1. tetragonal Co3Cr8MnO16 (P-4m2): r2SCAN magnetic moment 0.4 μB/atom
2. tetragonal BaGe2Mn (I4/mmm): PBE (remark: doubtful: it includes the strain energy of another functional's geometry) E_f -0.2 eV atom⁻¹
3. trigonal AlIn2N3 (P-3m1): r2SCAN calculated smallest direct gap 1.672 eV
4. hexagonal AlGd3S7Zn (P63): PBE+U lattice constant a 9.821 angstrom, unit cell dimension c 6.249 angstrom
5. Cs2Pb2Cl5Br (Cmmm), +1.5% shear strain between [010] and [100]: PW91 calculated electronic band gap 2.0 eV
6. trigonal HfSSe (P-3m1), +3% biaxial strain in (0001), no Poisson relaxation: PBEsol0 calculated smallest direct gap 2.559 eV
7. rhombohedral ordered Hf0.5Zr0.5C (R-3m), shear strain of +3% between the [1-100] and [0001] directions: PBE density of electronic states g(E) within roughly 0.2 eV on either side of the Fermi level 0.146 states/eV per atom, E_strained − E_unstrained 6.599 meV atom⁻¹, σ_shear 5.548 GPa
8. rhombohedral Li8O6Pb (R-3), (11-20) in-plane biaxial strain of -2%: MACE-MPA-0 (machine-learned potential) E_strained − E_unstrained 3.844 meV atom⁻¹, mean in-plane normal stress in the tension-positive convention -3.301 GPa
9. cubic MgPt (P213), -1.5% biaxial strain in (001), no Poisson relaxation: PBE density of electronic states g(E) within roughly 0.2 eV on either side of the Fermi level 0.402 states/eV per atom, E_strained − E_unstrained 6.100 meV atom⁻¹, mean in-plane normal stress in the tension-positive convention -4.105 GPa
10. tetragonal HfNbO6Pb2 (P4/mmm), +2.4% biaxial strain in (110), no Poisson relaxation: PBEsol calculated electronic band gap 0.0 eV
11. rhombohedral Al2As4BiIn3 (R3m): MACE-MPA-0 (machine-learned potential) B0 48 GPa
12. orthorhombic CdMgO4Zn2 (Amm2), under uniaxial strain of +1.5% in the [010] direction: PBE frequency of the lowest Γ-point optical mode (negative values denote imaginary frequencies) 57.55 cm^-1
13. phenacite-type Ge3N4, (0001) in-plane biaxial strain of +0.5%: PBEsol strain component in the direction normal to (0001) -0.240 %
14. cubic CaCl2 (Fm-3m), (001) in-plane biaxial strain of +3%: PBE+D4 E_strained − E_unstrained 13.75 meV atom⁻¹, mean in-plane normal stress in the tension-positive convention 2.778 GPa
15. Mo2GeSi3 (Aem2): PBEsol volume 14 Å³/atom
16. wurtzite AlAs (P63mc): MACE-MPA-0 (machine-learned potential) volume 24 Å³/atom [expt.: AlAs (F-43m): volume = 22.67 Å³/atom (diffraction)]